First-principles data

| formula | space group | system | method | remark | result | experimental value |
|---|---|---|---|---|---|---|
| Sr$_{6}$CdPb$_{2}$ | P$\bar{6}$2m | - | r2SCAN meta-GGA | - | energy of formation -0.48 eV/atom | - |
| Sc$_{3}$Pd$_{3}$SbAs$_{2}$ | P$\bar{6}$2m | - | r2SCAN meta-GGA | - | density 7.41 g/cm³; energy above competing phases 41 meV/atom; cohesive energy 4.78 eV/atom; states at Fermi level 0.15 per eV per atom | - |
| Mg$_{4}$H(BH$_{4}$)$_{7}$ | C2 | - | r2SCAN meta-GGA | - | net moment 0.00 μB/atom | - |
| KCuF$_{4}$ | Cmcm | - | r2SCAN meta-GGA | - | largest atomic moment 1.09 μB; magnetisation 0.00 T; lead of parallel spins over the best other order -304 meV per magnetic atom | - |
| double perovskite WCoBa2O6 | - | - | HSE06 hybrid DFT | - | volume 13.3 Å³/atom | volume = 13.33 Å³/atom (diffraction) |
| Na$_{3}$Mn$_{2}$OsO$_{6}$ | Fddd | - | r2SCAN meta-GGA | - | volume 11.1 Å³/atom | - |
| CaSO$_{4}$ (calcium sulphate) | P$\bar{6}$m2 | - | r2SCAN meta-GGA | - | energy of formation -1.82 eV/atom | CaSO4 (Cmcm): formation enthalpy = -2.4779 eV/atom (298 K, anhydrous) |
| full-Heusler Co$_{2}$TiSn | - | - | r2SCAN meta-GGA | - | volume 13.9 Å³/atom | volume = 14.02 Å³/atom (diffraction) |
| Co$_{3}$V$_{3}$O$_{8}$ | R$\bar{3}$m | - | r2SCAN meta-GGA | - | net moment 0.14 μB/atom | - |
| Si (silicon) | P4$_{1}$2$_{1}$2 | - | r2SCAN meta-GGA | - | net moment 0.00 μB/atom | - |
| Sc$_{2}$TeO$_{6}$ (scandium tellurate) | P4$_{2}$/mnm | - | DFT (PBE) | - | net moment 0.00 μB/atom | - |
| LaMgPd | P$\bar{6}$2m | - | r2SCAN meta-GGA | - | energy of formation -0.66 eV/atom | - |
| La4Ni3O12 | R-3 | no spin | r2SCAN+U | - | calculated band gap 0.55 eV | - |
| Th2CN | I41/amd | - | r2SCAN meta-GGA | - | bulk modulus 166 GPa | - |
| HfZrRe4 | P-3m1 | - | r2SCAN meta-GGA | - | volume 17.2 Å³/atom | - |
| Sr$_{2}$SiS$_{4}$ | Ama2 | - | an optimally tuned hybrid (PBE-based, with a spin-orbit correction) | - | calculated excess of the least direct gap over the band gap, by the optimally tuned hybrid 0.00 eV | - |
| KCuS | Pnma | - | DFT (PBE) | - | volume 31.8 Å³/atom | - |
| LiZnPS$_{4}$ (lithium zinc thiophosphate) | I$\bar{4}$ | - | DFT (PBE) | - | energy of formation -0.67 eV/atom | - |
| CrF$_{3}$ (chromium trifluoride) | I4$_{1}$32 | - | r2SCAN+U | - | largest atomic moment 2.43 μB; magnetisation 0.48 T; lead of parallel spins over the best other order 4 meV per magnetic atom | CrF3 (R-3c): ordered moment = 3 μB (for Cr, 4.2 K) |
| TlMnSe2 | C2/m | - | r2SCAN meta-GGA | - | density 6.14 g/cm³; cohesive energy 3.17 eV/atom | - |
| Ag2VF8 | P-1 | - | r2SCAN+U | the magnetic order is undecided | net moment 0.09 μB/atom | - |
| SrTl | Pm-3m | - | DFT (PBE) | - | density 6.98 g/cm³; energy above competing phases -87 meV/atom; cohesive energy 2.24 eV/atom; states at Fermi level 0.59 per eV per atom | - |
| V$_{2}$NiBeSi$_{2}$ | P$\bar{4}$m2 | - | r2SCAN+rVV10 | - | energy of formation -0.54 eV/atom | - |
| HfOBr$_{2}$ | P6$_{3}$/mmc | - | r2SCAN+rVV10 | - | energy of formation -2.29 eV/atom | - |
| K$_{2}$MnCl$_{4}$ (potassium tetrachloromanganate(II)) | I4/mmm | - | r2SCAN+U | - | net moment 0.00 μB/atom | - |
| BeSiO3 | Ama2 | - | HSE06 hybrid DFT | - | volume 12.2 Å³/atom | - |
| InBr | Fm-3m | - | r2SCAN+rVV10 | - | density 4.60 g/cm³; cohesive energy 2.73 eV/atom | InBr (orthorhombic, Cmcm): density = 4.96 g/cm³ (298 K) |
| YAgSn | P63mc | - | DFT (PBE) | - | density 7.25 g/cm³; energy above competing phases -79 meV/atom; cohesive energy 3.92 eV/atom; states at Fermi level 0.16 per eV per atom | - |
| Sr$_{2}$ScTaO$_{6}$ | I4/m | - | HSE06 hybrid DFT | - | calculated band gap 5.05 eV | - |
| LiBr·H$_{2}$O | P2 | - | r2SCAN+D4 | - | volume 13.1 Å³/atom | LiH2BrO (Cmcm): volume = 12.80 Å³/atom (diffraction) |
| K3CoAs2 | C2/m | - | r2SCAN meta-GGA | - | density 2.98 g/cm³; energy above competing phases 125 meV/atom; cohesive energy 2.51 eV/atom; states at Fermi level 0.19 per eV per atom | - |
| VCo2Be | Fm-3m | - | r2SCAN meta-GGA | - | bulk modulus 205 GPa | - |